CuZnCl₃ (No. 12) / r2SCAN+rVV10 / cell volume per atom 22.3 Å3/atom
Rh₃InGe₂ (No. 194) / r2SCAN / cell volume per atom 15.7 Å3/atom
Na3ZrV2Se6 (C2/m) / r2SCAN / cell volume per atom 21.8 Å3/atom
MgTiNiIr (No. 216) / r2SCAN / cell volume per atom 14.1 Å3/atom
Mg₂RuAl₃ (No. 194) / r2SCAN / cell volume per atom 16.7 Å3/atom
CsGdW₂O₈ (No. 164) / r2SCAN / cell volume per atom 21.9 Å3/atom
PdH (palladium monohydride) (No. 225) / r2SCAN / cell volume per atom 8.6 Å3/atom; vs experiment: volume = 8.12 Å³/atom (diffraction)
Ba₂Pd₄ZnGa₃ (No. 115) / r2SCAN / cell volume per atom 21.2 Å3/atom
Fe₃OF₇ (No. 9) / r2SCAN+U / cell volume per atom 13.6 Å3/atom
Na₂V₃O₅(PO₄)₂ (No. 56) / r2SCAN+U / cell volume per atom 12.7 Å3/atom
Nb2VZn (P4/mmm) / r2SCAN / cell volume per atom 15.8 Å3/atom
Li₂Mg₂PdAuGa₂ (No. 115) / r2SCAN / cell volume per atom 15.5 Å3/atom
Hf2ZrFe9 (R-3m) / r2SCAN / cell volume per atom 14.0 Å3/atom
HfFeGe (I4/mmm) / r2SCAN / cell volume per atom 16.0 Å3/atom
Hf₄IrCu₃ (No. 47) / r2SCAN / cell volume per atom 16.9 Å3/atom
Sr₂RhP (No. 160) / r2SCAN+rVV10 / cell volume per atom 30.1 Å3/atom
RaPa₂S₅ (No. 140) / r2SCAN+rVV10 / cell volume per atom 24.8 Å3/atom
Mg₂PdIn (No. 194) / r2SCAN / cell volume per atom 19.8 Å3/atom
V₂O₂(OH)₃ (No. 8) / r2SCAN+U+rVV10 / cell volume per atom 8.5 Å3/atom
CeRuSi₂ (No. 11) / r2SCAN / cell volume per atom 18.5 Å3/atom
La₂Pt₃P (No. 69) / r2SCAN / cell volume per atom 22.1 Å3/atom
Ag₃Zn₂ (No. 15) / r2SCAN / cell volume per atom 15.9 Å3/atom
NaLaCu₂P₂ (No. 164) / r2SCAN / cell volume per atom 19.1 Å3/atom
Ru-1212 (Sr₂EuCu₂RuO₈) (No. 123) / r2SCAN / cell volume per atom 12.2 Å3/atom